DFT (r2SCAN) run on UReB3 in P63/mmc, no. 194, uniaxially strained by +2.4% along [11-20] finished: mean atomic volume = 11.5 Å³/atom [experiment: unstrained UReB3 (P63/mmc): volume = 11.40 Å³/atom (diffraction)]
HSE06+D3(BJ) run on Mo2Re2S7Te in Pm finished: density of states within about 0.4 eV of the Fermi energy = 0.343 states/eV per atom
DFT-PBEsol run on LuBiO4 in I41/a, no. 88 finished: mean atomic volume = 12.6 Å³/atom
hybrid DFT (HSE06) run on V3PO7 in R3m, spins 120° order finished: computed E_gap = 3.20 eV
DFT (r2SCAN) run on AgZn2GaO4 in Fmm2 finished: strong-absorption onset (α = 10 μm⁻¹) = 2.958 eV, reflectance (589 nm) = 12.87 %, refractive index at 589 nm = 2.073, optical constant k at λ = 589 nm = 0.271, refractive index at 193 nm = 2.011, optical constant k at λ = 193 nm = 0.584
r2SCAN+D4 run on C12Cl8N4Se2 in C2/m, no. 12 finished: computed Eg^dir = 0.293 eV
DFT (r2SCAN) run on B3 beryllium telluride, uniaxially strained by -2.4% along [110] finished: mean atomic volume = 22.3 Å³/atom
DFT-PBEsol run on Hf3Ru3GeSi2 in P-62m, no. 189 finished: stiffness matrix element C33 = 296.5 GPa, stiffness matrix element C44 = 126.4 GPa, Poisson's ratio (Voigt–Reuss–Hill average) = 0.282, longitudinal wave speed cL in a polycrystal = 5.576 km/s, transverse acoustic velocity vT in polycrystalline form = 3.071 km/s, ΘD (elastic) = 408.1 K
optB86b-vdW run on Rh4CoSi2 in R-3m, no. 166, magnetic moments in a 120° spiral finished: net magnetization = 0.00 μ_B/atom
hybrid DFT (HSE06) run on Nb7Ru in I4/mmm, no. 139 finished: density of states within about 0.2 eV of the Fermi energy = 0.678 states/eV per atom, G_Hill = 60.62 GPa, VRH Young's modulus = 165.4 GPa, stiffness matrix element C11 = 274.3 GPa, stiffness matrix element C12 = 188.8 GPa, stiffness matrix element C13 = 148.2 GPa
hybrid DFT (HSE06) run on Mg4PdCu3 in P4/mmm, no. 123 finished: mean atomic volume = 15.8 Å³/atom
hybrid DFT (HSE06) run on hexagonal strontium nickelate, uniaxially strained by +3% along [1-100] finished: ⟨ε⊥⟩ = -0.539 %